crystal & space group & case & theory & remark & result & lab value \\
\hline
CsPbBr$_3$ (cesium lead bromide) & #140 & neutral lead monovacancy, 30-site supercell, all Δμ = 0 relative to the elemental phases & DFT (PBE) & doubtful: it includes the strain energy of another functional's geometry & formation energy 2.65 eV & - \\
CGeSi$_6$ & #156 & antimony replacing germanium, 1 of 4 replaced & GFN1-xTB (tight binding) & - & density of states N(E) averaged over approximately E$_F$ ± 0.4 eV 0.146 states/eV per atom & - \\
NiB (nickel monoboride) & #63 & - & DFT (PBEsol) & - & unit-cell parameter a 2.891 Å; b lattice parameter 7.312 Å; lattice parameter c 2.969 Å & a = 2.93 Å (oC8, on the paper's own axes) \\
pyrite-type rhodium ditelluride(001) slab & - & 9.6 Å thick film & DFT (PBEsol) & - & work function φ 4.52 eV & - \\
GeSi$_3$ & #156 & - & DFT (r2SCAN) & - & elastic constant C$_{44}$ 52.09 GPa; isotropic Poisson ratio (VRH) 0.208; longitudinal wave velocity of the polycrystalline aggregate 7.534 km s⁻¹; polycrystalline transverse sound velocity 4.573 km s⁻¹; Debye temperature from elastic wave velocities 547.8 K & - \\
rutile-type silica & - & neutral hydrogen interstitial, simulation box of 24 atoms & DFT (PBEsol) & - & greatest distance moved by any host atom 0.205 Å & - \\
Mg6P2SbAs & C2/m & - & PBE+D3(BJ) & - & computed E$_{gap}$ 0.00 eV & - \\
ErLaO$_3$ & #156 & - & MACE-MPA-0 (machine-learned potential) & - & atomic volume 15.1 Å3/atom & ErLaO3 (Pnma): volume = 15.00 Å³/atom (diffraction) \\
Al$_3$GaN$_4$ & #221 & - & CHGNet 0.3.0 (machine-learned potential) & - & atomic volume 8.8 Å3/atom & - \\
AsIn$_6$P$_4$Sb & #21 & - & hybrid DFT (HSE06) & - & computed E$_{gap}$ 0.78 eV & - \\
rock-salt hafnium nitride & - & - & DFT (LDA) & - & compression modulus 303 GPa & bulk modulus = 306 GPa (rock salt) \\
BaCa$_2$F$_6$(010) slab & #71 & 8.7 Å thick film & DFT (PBE) & - & computed E$_{gap}$ 5.07 eV & - \\
As$_2$GaIn$_2$Sb(100) slab & #44 & 8.6 Å thick film & revTPSS & doubtful: it includes the strain energy of another functional's geometry & E$_{surf}$ 0.45 J/m² & - \\
Pb$_3$STe$_2$(100) slab & #139 & 11.1 Å thick film & DFT (LDA) & - & ionization energy 4.50 eV & - \\
cubic palladium diselenide(010) slab & - & 6.3 Å thick film & PET-OMat-S (machine-learned potential) & - & E$_{surf}$ 0.18 J/m² & - \\
P$_2$TaV(100) slab & #44 & 9.6 Å thick film & DFT (PBEsol) & - & density of states N(E) averaged over approximately E$_F$ ± 0.2 eV 0.674 states/eV per atom & - \\
Nb$_3$Sb & #223 & - & DFT (r2SCAN) & - & density of states N(E) averaged over approximately E$_F$ ± 0.4 eV 0.662 states/eV per atom & - \\
GaInSSe & #156 & - & PBE0@PBE & - & computed max. energy gap near E$_F$ 2.141 eV; computed HOMO-LUMO gap 2.141 eV & - \\
ZrO$_2$ (zirconia) & - & (001) thin film, thickness of about 14 Å, with substitution of the outermost O by Se & vdW-DF-cx & - & ionization energy 6.17 eV & - \\
Cs2SeBr6 & Fm-3m & (111) surface, 6.2 Å film & HSE06@PBE & - & computed E$_{gap}$ 3.00 eV & - \\
Na$_3$YCl$_6$ (sodium yttrium chloride) & #148 & (11$\bar{2}$0) facet, 14.1 Å thick film & HSE06@PBE & - & electron affinity (EA) 2.00 eV & - \\
SnBiSbTe4 & - & neutral Te vacancy (next to 3 Sb and 3 Sn) in a sheet, 28-atom cell, from the pure elements & DFT (PBE) & - & formation energy 1.84 eV & - \\
C$_3$GeSiSn$_3$ & #156 & - & DFT (PBEsol) & - & calculated density 6.124 g cm⁻³; average nearest-neighbor distance ⟨d$_{NN}$⟩ 2.034 Å; unit-cell parameter a 3.240 Å; lattice parameter c 14.70 Å; mean bond length at the Ge site for 4-fold coordination 2.090 Å; mean bond length at the C site for 4-fold coordination 1.972 Å & - \\
GeSi$_9$ & #160 & gallium replacing silicon (site 5 of 9), 1 of 36 replaced & DFT (PBEsol) & doubtful & net μ$_{spin}$ per cell 0.465 μB; largest local spin magnetic moment μ$_{spin}$ 0.045 μB & - \\